Q: What does LAK give for Sc$_{4}$YAl$_{2}$N$_{7}$ [R3m] (at 16 gigapascals)?
A: The theoretical band-gap energy is 0.5 eV.

Task: estimate the r2SCAN meta-GGA result for Hf$_{2}$Ti$_{5}$IrSi$_{8}$ [Pm].
Answer: theoretical band-gap energy 0.0 eV

Q: What does DFT (PBEsol) give for HfVO$_{4}$ [P4/mmm]?
A: The theoretical band-gap energy is 0.0 eV.

Q: What does PBE+D3(BJ) give for SbNbCl$_{8}$ [C2/m]?
A: The theoretical band-gap energy is 0.0 eV.

Task: estimate the HSE06@PBE result for Ca$_{2}$PH [P-6m2] (at 6 gigapascals).
Answer: theoretical band-gap energy 2.3 eV

When GaPO4 (P3121) is measured, the band gap is 7.1 eV.
Q: What does PBE+D3 give for GaPO4 [I-4]?
A: The theoretical band-gap energy is 4.9 eV.

In experiments on unstrained Cu2O (cubic, Pn-3m), the band gap is 2.17 eV (298 K).
Task: estimate the GLLB-SC result for cuprite Cu$_{2}$O (+4.5% [001]/[110] shear strain).
Answer: theoretical band-gap energy 0.9 eV

Q: What does GFN1-xTB (tight binding) give for a 2D sheet of W$_{2}$MoS$_{6}$?
A: The theoretical band-gap energy is 1.8 eV.

Task: estimate the vdW-DF-C09 result for CdSnTeSe [P-6m2].
Answer: theoretical band-gap energy 0.0 eV

Task: estimate the DFT (PBEsol) result for LaYIn2O6 [P3m1].
Answer: theoretical band-gap energy 1.5 eV

Q: What does revPBE give for a 2D sheet of ordered InSe$_{0.5}$S$_{0.5}$?
A: The theoretical band-gap energy is 1.6 eV.

Q: What does r2SCAN meta-GGA give for Ag4InBi [P-6m2]?
A: The theoretical band-gap energy is 0.0 eV.

Task: estimate the TPSS result for Ru$_{3}$Co$_{2}$NiAl$_{6}$ [Cmmm].
Answer: theoretical band-gap energy 0.0 eV

Task: estimate the DFT (PBE) result for LaYAl2O6 [P4/mmm].
Answer: theoretical band-gap energy 3.2 eV

Q: What does B3PW91 give for ordered InAs$_{0.5}$P$_{0.5}$ [P3m1] ((0001) in-plane biaxial strain of +2%, no out-of-plane cell relaxation)?
A: The theoretical band-gap energy is 0.8 eV.

When unstrained La2O3 (P-3m1) is measured, the band gap is 5.4 eV (single crystal, optical absorption edge).
Task: estimate the r2SCAN meta-GGA result for A-type La$_{2}$O$_{3}$ ((0001) plane strained biaxially by -2%).
Answer: theoretical band-gap energy 4.4 eV

Q: What does GW (G0W0 from PBE) give for Na$_{2}$SnPbI$_{6}$ [P4/mmm] (at 1.5 gigapascals)?
A: The theoretical band-gap energy is 0.6 eV.

Measurements on PbBi2Te4 (phase not stated) at ambient pressure find a band gap of 0.2 eV (approximate).
Task: estimate the optB88-vdW result for PbBi$_{2}$Te$_{4}$ [I-4m2] (at 6 gigapascals).
Answer: theoretical band-gap energy 0.0 eV

Q: What does BLYP give for Cu$_{12}$AlZnBi$_{2}$ [P-6m2]?
A: The theoretical band-gap energy is 0.0 eV.

Task: estimate the DFT-LDA result for ordered Hf$_{0.25}$Zr$_{0.75}$O$_{2}$ [Pmm2] ((001) plane strained biaxially by +3%).
Answer: theoretical band-gap energy 3.4 eV

Q: What does rSCAN give for InB$_{4}$Ge [Pmmm]?
A: The theoretical band-gap energy is 0.0 eV.

Q: What does DFT (PBEsol) give for ordered Si$_{0.75}$Ge$_{0.25}$O$_{2}$ [C2/m]?
A: The theoretical band-gap energy is 3.9 eV.

Q: What does DFT (PBEsol) give for In2Ga2P3Sb [Amm2] (+3% biaxial strain in the (010) plane, other dimensions held)?
A: The theoretical band-gap energy is 0.0 eV.

In experiments on unstrained AlN (wurtzite, P63mc), the band gap is 6.2 eV (300 K, direct).
Q: What does GW (G0W0 from LDA) give for AlN ((0001) plane strained biaxially by -1.6%)?
A: The theoretical band-gap energy is 6.4 eV.

In experiments on Si0.5Ge0.5 (alloy, amorphous), the optical gap is 1.43 eV (film, hydrogenated a-Si,Ge:H, about 50 at.% Ge, magnetron sputtered, Tauc plot).
Q: What does HSE06 hybrid DFT give for wurtzite SiGe [P63mc]?
A: The theoretical band-gap energy is 1.1 eV.

Task: estimate the revPBE result for InAlO$_{3}$ [Cc] (uniaxial strain ε = +3% along [010]).
Answer: theoretical band-gap energy 2.3 eV

Task: estimate the DFT (PBE) result for Ba$_{2}$Sn$_{2}$N$_{3}$F$_{3}$ [Cm].
Answer: theoretical band-gap energy 0.0 eV

In the lab, LaTiO3 (phase not stated) shows a band gap of 0.2 eV (Mott insulating phase, approximate).
Task: estimate the WC result for LaTiO$_{3}$ [P3m1].
Answer: theoretical band-gap energy 0.0 eV

Task: estimate the rSCAN result for CoCu3 [Cmmm] (+3% uniaxial strain along [100]).
Answer: theoretical band-gap energy 0.0 eV

Q: What does revPBE give for Ga8P5As3 [Pm] (+1.5% biaxial strain in the (100) plane, other dimensions held)?
A: The theoretical band-gap energy is 0.6 eV.

Q: What does HSE06@PBE give for CdZn5Te6 [C222]?
A: The theoretical band-gap energy is 1.3 eV.

Task: estimate the HSE06 hybrid DFT result for a 2D sheet of PdSeO$_{3}$.
Answer: theoretical band-gap energy 3.0 eV